DFT results

## ZrMoO₅ (#6)
revPBE results
hole conductivity effective mass (directional harmonic mean): 1.946 m_e

## ScAlGa2N4 (R3m)
optB88-vdW results
effective mass of electrons: 0.35 m_e

## LaCu₃Sn₂ (#191)
PET-OMat-S (machine-learned potential) results
bulk modulus K: 75 GPa

## Pb₄SnS₄Te (#160), +4.5% uniaxial strain along [010], other dimensions held
GGA-PBEsol results
average nearest-neighbour interatomic distance: 2.926 Å
minimum first-shell distance around S: 2.808 Å
maximum first-shell S–neighbour separation r_max: 3.060 Å

## TaInS₂ (#187)
DFT-LDA results
DOS within ~0.2 eV of EF: 0.317 states/eV per atom
Fermi velocity averaged over the Fermi surface: 5.069 10⁵ m/s

## InAlN₂ (#26), +2.4% biaxial strain in the (001) plane, other dimensions held
GGA-PBE results
average nearest-neighbour interatomic distance: 2.002 Å
minimum first-shell distance around Al: 1.918 Å
maximum first-shell Al–neighbour separation r_max: 1.986 Å

## AuNiPdSn (#156), -2% biaxial strain in the (11-20) plane
GGA-PBEsol results
remark: doubtful
energy relative to the unstrained structure: 4.435 meV per atom

## WSSe (#160)
optB88-vdW results
calculated band gap Eg: 0.98 eV
observed: WSSe (R3m): optical gap = 1.77 eV (film, 1 layer, 295 K, micro-photoluminescence peak)

## quartz (silicon dioxide) (#152), +2% uniaxial strain along [0001], other dimensions held
GGA-PBEsol results
minimum optical phonon frequency ω_min at the Γ point (imaginary modes negative): 115.7 cm⁻¹
orientationally averaged electronic relative permittivity εr,∞: 2.456
long-wavelength refractive index n∞ averaged over polarisation directions: 1.567
signed birefringence (nε − nω): 0.016
observed: unstrained SiO2 (quartz, P3121): refractive index = 1.55 (average index), size of the birefringence = 0.009 (approximate value); unstrained SiO2 (α-quartz, P3121): electronic permittivity = 2.4

## WMo2S6 (P3m1)
GGA-PBEsol results
hole conductivity effective mass (directional harmonic mean): 0.657 m_e

## Hf3TaSe7Te (P3m1), -1.5% uniaxial strain along [0001]
rVV10 results
lattice constant a: 3.759 Å
cell length c: 24.84 Å
density: 7.629 g cm⁻³
average nearest-neighbour interatomic distance: 2.704 Å
minimum first-shell distance around Se: 2.669 Å
maximum first-shell Se–neighbour separation r_max: 2.698 Å

## L10 AuCu (P4/mmm)
GGA-PBEsol results
remark: doubtful
Fermi velocity averaged over the Fermi surface: 11.75 10⁵ m/s

## Lu2GaAlS5O (Cm), on the lattice of In2GaAlS5O
GGA-PBEsol results
average nearest-neighbour interatomic distance: 2.273 Å
Lu-site bond distance averaged over the first neighbor shell: 2.560 Å

## CoTiNi₂Ge₄ (#6)
GGA-PBEsol results
average Ti-site bond length (10 nearest neighbors): 2.662 Å

## rock-salt ZrN (Fm-3m)
PET-OMAD-S (machine-learned potential) results
formation energy from the elements: -1.97 eV/atom
observed: formation enthalpy = -87 kcal/mol (298 K)

## Ga₃InAlN₅ (#8)
GGA-PBE results
volume per atom: 10.8 Å³/atom